DFT results

| crystal | symmetry | system | experimental value | method | remark | result |
|---|---|---|---|---|---|---|
| SnPb3S4 | Cmmm | at 2 GPa | - | CHGNet 0.3.0 (machine-learned potential) | without LO-TO splitting | highest Γ-point phonon frequency 222 1/cm |
| orthorhombic CoRuGeSi | #25 | keeping the CoNiGeSi lattice | - | PBEsol | - | average nearest-neighbor distance ⟨d_NN⟩ 2.316 Å; mean bond length between the Ru site and its 12 nearest neighbours 2.608 Å |
| tetragonal FeGa₃ | #136 | - | volume = 16.12 Å³/atom (diffraction) | PET-OMAD-S+D3(BJ) (machine-learned potential) | - | volume 14.9 Å³/atom |
| tetragonal In₂WO₆ | #136 | - | - | PET-MAD-S 1.6 (machine-learned potential) | - | volume 12.3 Å³/atom |